CrPd₂O₆, 2D sheet by DFT-PBEsol -> largest atomic spin magnetic moment 1.756 Bohr magnetons
CsErS₂(112̄0) slab (space group R3̄m), 8.1-Å-thick slab by DFT-PBEsol -> largest atomic spin magnetic moment 2.770 Bohr magnetons
MnZn2N3 (space group Cmc21) by DFT-HSE06 (remark: not the ground state) -> largest atomic spin magnetic moment 1.979 Bohr magnetons
KAgRuCl₆ (space group P312) by DFT (LDA) -> largest atomic spin magnetic moment 1.198 Bohr magnetons
RbCdCrCl₆ (space group P312) by vdW-DF-C09 -> largest atomic spin magnetic moment 2.801 Bohr magnetons
KH₃Cu₂P₂O₈F₂ (space group C2/m) by DFT (LDA) -> largest atomic spin magnetic moment 0.007 Bohr magnetons
Cs2CuMnCl6 (space group I4/mmm) by DFT-r2SCAN -> largest atomic spin magnetic moment 4.220 Bohr magnetons
RuPb₃O₆ (space group Cmc2₁) by DFT (LDA) -> largest atomic spin magnetic moment 0.965 Bohr magnetons
Sr₂IrNiO₆ (space group I4/m), K substitutional on Sr (K_Sr), 1-in-8 replacement by DFT-r2SCAN -> largest atomic spin magnetic moment 1.775 Bohr magnetons
FeAsO4 (space group Pmn21) by DFT-r2SCAN (remark: not the ground state) -> largest atomic spin magnetic moment 4.147 Bohr magnetons; vs experiment: FeAsO4 (P21/c): ordered moment 4.01 μB (for Fe, 4.2 K, time-of-flight neutron powder diffraction)
Fe₂TlSnO₆ (space group R3), Mn substitutional on Fe (Mn_Fe) (site 2 of 2), 1-in-8 replacement by r2SCAN+rVV10 -> largest atomic spin magnetic moment 4.178 Bohr magnetons
K₂VBr₆(111) slab (space group Fm3̄m), 11.7-Å-thick slab by r2SCAN+D3(BJ)-ATM -> largest atomic spin magnetic moment 1.165 Bohr magnetons